With r²SCAN+rVV10, we obtain for Ag2TeSeS2 (space group Cc) an average volume per atom of 23 Å^3/atom.
With r²SCAN, we obtain for TaPdPt4 (space group C2/m) an average volume per atom of 15 Å^3/atom.
Calculations on C30H22 (space group P-1) with r²SCAN+rVV10 yield an average volume per atom of 9 Å^3/atom. Measurements on it find a volume of 9.78 Å³/atom (93 K, diffraction).
With r²SCAN, we obtain for Pt3PdNi3 (space group R-3) an average volume per atom of 13 Å^3/atom.
With r²SCAN+U, we obtain for MnMg14LiO16 (space group Pmmm) an average volume per atom of 9 Å^3/atom.
With r²SCAN, we obtain for NbLaSr2O6 (space group P2_1/c) an average volume per atom of 15 Å^3/atom.
With r²SCAN, we obtain for NdDyS3 (space group Pnma) an average volume per atom of 23 Å^3/atom.
Calculations on In2(N2H6)F8·2H2O (space group P-1) with r²SCAN+rVV10 yield an average volume per atom of 9 Å^3/atom. In experiments on it, the volume is 9.39 Å³/atom (diffraction).